Task: estimate the DFT (r2SCAN) result for the (010) surface of SrCuZn2Ga (Imm2) (8.5 Å film).
Answer: calculated band gap 0.0 eV

Q: What does r²SCAN+rVV10 give for ordered Cs$_{0.25}$K$_{0.25}$Rb$_{0.5}$CaAs (I4mm)?
A: The calculated band gap is 1.9 eV.

Task: estimate the hybrid DFT (HSE06) result for rhombohedral RbK4CuSb2 (11-20) (R-3m, No. 166) (11.8 Å film).
Answer: calculated band gap 0.8 eV

Task: estimate the rev-vdW-DF2 result for YPd$_{2}$Sn$_{2}$ (P4/nmm).
Answer: calculated band gap 0.0 eV

Q: What does hybrid DFT (HSE06) give for a (010)-oriented HfTi$_{2}$CrC$_{4}$ surface (C2/m) (thickness t = 7.7 Å)?
A: The calculated band gap is 0.0 eV.

Task: estimate the HISS+SOC result for a (10-11)-oriented SrOs$_{2}$O$_{6}$ surface (P-31m) (thickness t = 3.4 Å).
Answer: calculated band gap 0.6 eV

Q: What does hybrid DFT (HSE06) give for a (001)-oriented monoclinic zinc diarsenide surface (thickness t = 3.9 Å)?
A: The calculated band gap is 1.1 eV.
Experiment gives bulk ZnAs2 (P21/c) a band gap of 0.98 eV (300 K, exciton line in transmission plus binding energy).

Q: What does DFT (r2SCAN) give for Y$_{3}$Pd$_{2}$Cd$_{4}$ (C2/m)?
A: The calculated band gap is 0.0 eV.

Task: estimate the DFT (r2SCAN) result for a (100)-oriented YAuO surface (P4/nmm) (thickness t = 3.8 Å).
Answer: calculated band gap 2.5 eV

Q: What does SOGGA give for aluminium antimonide (Cmcm)?
A: The calculated band gap is 0.0 eV.
In experiments on AlSb (phase not stated), the band gap is 1.6 eV (indirect, conduction minimum at X).

Task: estimate the DFT (r2SCAN) result for Fe$_{5}$Si (P4/mmm).
Answer: calculated band gap 0.0 eV

Q: What does HSE12 give for a (001)-oriented AgZn$_{4}$ surface (I4/mmm) (thickness t = 9.6 Å)?
A: The calculated band gap is 0.0 eV.

Task: estimate the HISS result for the (110) surface of MgPd5Ag4 (P4/mmm) (8.9 Å film).
Answer: calculated band gap 0.0 eV

Task: estimate the hybrid DFT (HSE06) result for a film with its surfaces parallel to the (111) planes of Ag$_{3}$ZnIn$_{8}$ (approx. thickness 11 Å, Ga instead of the outermost In).
Answer: calculated band gap 0.0 eV

Task: estimate the HSEsol result for a film with its surfaces parallel to the (10-10) planes of Hf$_{6}$ZnSn$_{2}$ (with a thickness of about 13 Å, orientation given in the ordered crystal's own axes).
Answer: calculated band gap 0.0 eV

Task: estimate the HSEsol result for HoNiGe2 (Cmcm).
Answer: calculated band gap 0.0 eV

Q: What does DFT (r2SCAN) give for CaYAsS (R3m)?
A: The calculated band gap is 0.7 eV.

Q: What does hybrid DFT (HSE06) give for a (010)-oriented Cu$_{2}$CdSiS$_{3}$Se surface (Cm) (thickness t = 3.9 Å)?
A: The calculated band gap is 2.8 eV.

Task: estimate the hybrid DFT (HSE06) result for the (110) surface of Y2ZrAs3 (I4/mmm) (11.3 Å film).
Answer: calculated band gap 0.0 eV

Task: estimate the HSE03+SOC result for a (010)-oriented ScTaCo$_{2}$Bi$_{2}$ surface (Pmn2$_{1}$) (thickness t = 8.6 Å).
Answer: calculated band gap 0.4 eV

Task: estimate the DFT-LDA result for the (110) surface of PtGaAl4 (I41/amd) (10.5 Å film).
Answer: calculated band gap 0.0 eV

Q: What does r²SCAN+rVV10 give for La$_{2}$CoCuO$_{6}$ (R-3) (remark: doubtful)?
A: The calculated band gap is 0.3 eV.

Q: What does vdW-DF3-opt1 give for TaPd6Cu5 (Cmmm)?
A: The calculated band gap is 0.0 eV.

Q: What does hybrid DFT (HSE06) give for the (010) surface of IrB (Pnma) (3.8 Å film)?
A: The calculated band gap is 0.0 eV.